Computed values

According to PBE0, rhombohedral LiCa$_3$OsO$_6$ (#167) has a calculated band gap E$_g$ of 3.50 eV.

According to HSE06 with spin-orbit coupling, monoclinic Zn$_2$MoO$_4$(SeO$_3$) (#4) (based on the r2SCAN crystal structure) has a calculated smallest direct band-gap energy E$_g$,dir of 5.30 eV.

Experiment gives TaNi3 (Pmmn) a volume of 12.22 Å³/atom (diffraction). At the PET-OMATPES (a learned potential that was trained on r2SCAN), at its own relaxed structure and not DFT's level, TaNi3 (P21/m) shows a V/N of 12.0 Å³ per atom.

In the lab, YCl3 (C2/m) shows a volume of 31.05 Å³/atom (diffraction). At the PBE0 level, monoclinic yttrium chloride (#12) shows a V/N of 35.5 Å³ per atom.

In the lab, Y3Fe5O12 (Ia-3d) shows a saturation moment per atom of 0.248 μB (garnet, spontaneous moment extrapolated to 0 K). According to RPBE, yttrium iron garnet (YIG) has a magnetic moment of 0.25 μB/atom.

In the lab, NaB15 (Imma) shows a volume of 7.92 Å³/atom (diffraction). At the PBE+D3 level, orthorhombic NaB$_{15}$ (#74) shows a V/N of 7.7 Å³ per atom.

As measured, CuGaSe2 (I-42d) has a bulk modulus of 71 GPa (chalcopyrite). According to HSE06+D3, chalcopyrite copper gallium diselenide has a bulk modulus B$_0$ of 75 GPa.

At the revPBE+D3 level, tarapacaite (potassium chromate) (remark: without LO-TO splitting) shows a highest optical phonon frequency at Γ of 938 1/cm.

At the PBEsol level, orthorhombic sodium manganese trifluoride (#62) shows a Mn spin moment of 4.09 Bohr magnetons.

According to r2SCAN, CaTa2O6 (Pnma) (remark: of the electrons alone, at long wavelengths) has an index of refraction of 2.13 and a birefringence magnitude of 0.182.

According to OFR2, filled skutterudite CeFe4P12 (Im-3) has a magnetic moment of 0.00 μB/atom.

According to AM05, fluorite urania has a magnetic moment of 0.67 μB/atom.

According to r2SCAN+D4, (NH4)6Sb4(SO4)3F12 (P3) has an enthalpy of formation of -1.34 eV atom⁻¹.

When Co2VGa (Fm-3m) is measured, the saturation moment per atom is 0.4825 μB (L2_1 cubic full Heusler, 0 K, vibrating sample magnetometry). At the optB86b-vdW level, full-Heusler Co$_2$VGa shows a magnetic moment of 0.50 μB/atom.

At the B3LYP level, m-lithium zirconate shows a V/N of 10.5 Å³ per atom.

In the lab, Mo (Im-3m) shows a C44 of 110 GPa (single crystal, 293 K, ultrasonic). At the revPBE+D3 level, Mo (Im-3m) shows an elastic stiffness constant C$_{33}$ of 511 GPa, an elastic stiffness constant C$_{44}$ of 119 GPa and an elastic stiffness constant C$_{66}$ of 119 GPa.

Experiment gives ScB2 (P6/mmm) a formation enthalpy of -307 kJ/mol (AlB2 type, solution calorimetry). According to PET-MAD (a learned potential that was trained on r2SCAN), at its own relaxed structure and not DFT's, AlB2-type scandium diboride has an enthalpy of formation of -0.93 eV atom⁻¹.

Experiment gives SrSeO4 (P21/c) a volume of 14.52 Å³/atom (diffraction). According to PBE, monazite-type strontium selenate has a V/N of 15.3 Å³ per atom.

In experiments on FeGe2 (I4/mcm), the ordered moment is 1.2 μB (tetragonal Al2Cu type, for Fe). At the AM05 level, FeGe2 (I4/mcm) shows a Fe spin moment of 1.33 Bohr magnetons.

According to SCAN, hexagonal titanium aluminum carbide 312 (#194) has a V/N of 12.6 Å³ per atom.

When GdScS3 (Pnma) is measured, the volume is 21.24 Å³/atom (diffraction). At the AM05 level, GdScS3 (Pnma) shows a V/N of 20.9 Å³ per atom.

As measured, BiOI (P4/nmm) has a band gap of 1.8 eV (PbFCl type, approximate). At the PBE0 level, tetragonal bismuth oxide iodide (#129) shows a calculated band gap E$_g$ of 2.97 eV.

As measured, RbAuCl4 (C2/c) has b = 5.902 Å (crystal structure determination, on the paper's own axes). According to r2SCAN+rVV10, RbAuCl4 (C2/c) has a length of lattice vector a of 12.205 angstrom, a lattice parameter b of 5.757 angstrom, a cell length c of 9.778 angstrom and a β of 100.93 degrees.

According to PBEsol, orthorhombic TmAu$_3$ (#59) has an enthalpy of formation of -0.75 eV atom⁻¹.